Calculated properties

PBEsol gives CoCu3In4 [P4/mmm, #123] a volume per atom of 16.0 Å³/atom.
MACE-MPA-0 (machine-learned potential) predicts that vanadium digermanide [Pnma, #62] has a volume per atom of 15.3 Å³/atom.
PET-OMAD-S (machine-learned potential) predicts that ZnIrBr6 [P3] has a volume per atom of 25.5 Å³/atom.
PET-OMat-S (machine-learned potential) predicts that Sc2In3Ga2N7 [I4mm, #107] has a volume per atom of 11.8 Å³/atom.
PBEsol gives TiVO4 [Pmc21, #26] a volume per atom of 10.9 Å³/atom.
PET-OMat-S (machine-learned potential) predicts that CsMnBiCl6 [P312, #149] has a volume per atom of 36.0 Å³/atom.
SevenNet-l3i5+D3(BJ) (machine-learned potential) gives ScYAl2O6 [P-3m1, #164] a volume per atom of 11.1 Å³/atom.
MACE-MPA-0 (machine-learned potential) predicts that Ti10Mn8FeCu [I4/mmm, #139] has a volume per atom of 13.3 Å³/atom.
optB86b-vdW predicts that Sc2AlSi2 [Immm, #71] has a volume per atom of 17.4 Å³/atom.
r²SCAN gives TiPdAu [I4mm, #107] a volume per atom of 16.0 Å³/atom.
r²SCAN predicts that manganese aluminum [P4/mmm, #123] (ferromagnetic alignment) has a volume per atom of 13.4 Å³/atom.
SOGGA predicts that PdNiSn4 [P4/mmm] (+1.5% uniaxial strain along [001]) has a volume per atom of 20.9 Å³/atom.
r²SCAN gives MgIn7La4Pt2Li2 [P1, #1] (biaxially strained by -1% in the (001) plane) a volume per atom of 23.9 Å³/atom.
LDA gives Sr2MgAl7 [P-4m2, #115] a volume per atom of 21.7 Å³/atom.
r²SCAN predicts that UZn2Ge2 [I4/mmm, #139] has a volume per atom of 18.5 Å³/atom.
r²SCAN gives UPd2Si2 [I4/mmm, #139] a volume per atom of 17.1 Å³/atom. In the lab, it shows a volume of 17.67 Å³/atom (diffraction).